DFT results

| Crystal | Symmetry | Theory | Result | experimental value |
|---|---|---|---|---|
| NaSrSb | P-62m | r²SCAN | modulus of rigidity (G) 24 GPa; Young's modulus of elasticity 57 GPa | - |
| AlAsO3 | Pnma | r²SCAN+D4 | enthalpy of formation -2.10 eV per atom | - |
| Ba2OTe | P4/nmm | an optimally tuned hybrid with spin-orbit coupling | calculated E_gap 3.18 eV | optical gap 3.0 eV (approximate value) |
| Cs3W2Cl9 | P-3m1 | r²SCAN+U+rVV10 | net magnetic moment μ 0.00 μB per atom | - |
| Y3UO6 | R-3 | r²SCAN+U | volumetric mass density 6.35 g/cm^3; E_hull (compound itself excluded from the hull) 135 meV per atom; electronic DOS g(EF) 0.06 per eV per atom | - |
| kieserite-type MgSeO4·H2O | - | r²SCAN+rVV10 | net magnetic moment μ 0.00 μB per atom | - |
| Fe2O3 | Cmc21 | r²SCAN+U | maximum local magnetic moment 3.63 μB; volume magnetization μ0M 0.00 T; magnetic energy difference ΔE = E_other − EFM (lowest-energy other order) -334 meV per magnetic atom | Fe2O3 (maghemite (γ)): saturation magnetisation 0.528 T; Fe2O3 (α, R-3c): ordered moment 4.9 μB (for Fe) |
| PbNiF4 | C2/c | r²SCAN+U | net magnetic moment μ 0.00 μB per atom | - |
| orthorhombic perovskite CaCoO3 | - | r²SCAN | average volume per atom 10.5 Å3/atom | - |
| K2MnO4 | Fd-3m | r²SCANh | band gap calculated with the r2SCANh hybrid functional 1.35 eV; ΔEg (smallest vertical gap minus band gap, r²SCANh) 0.00 eV | - |
| Li3N | P-3c1 | r²SCAN | calculated E_gap 1.82 eV | Li3N (hexagonal alpha-Li3N, P6/mmm): band gap 2.18 eV (single crystal, optical measurement) |
| WMoF6 | P4/mmm | r²SCAN+U | average volume per atom 17.5 Å3/atom | - |
| Cs3Fe2Ti2O8 | P-4 | GGA-PBE | net magnetic moment μ 0.00 μB per atom | - |
| NiF3 | P2/m | r²SCAN+U | average volume per atom 13.7 Å3/atom | - |
| LiSiB6 | Immm | GGA-PBE | calculated E_gap 1.96 eV | - |
| As2Se2S | P21/c | HSE06+D3 | enthalpy of formation -0.13 eV per atom | - |